| Crystal | Space group | Case | Functional | Result | measured |
|---|---|---|---|---|---|
| FeAsS | P21/c | (001) in-plane biaxial strain of -1.5% | PBEsol | electron effective mass m* 2.29 m_e | - |
| rhombohedral ScF3 | R-3c | - | PET-OMat-S (machine-learned potential) | cell volume per atom 16.8 Å³/atom | ScF3 (Pm-3m): volume = 16.15 Å³/atom (300 K, diffraction) |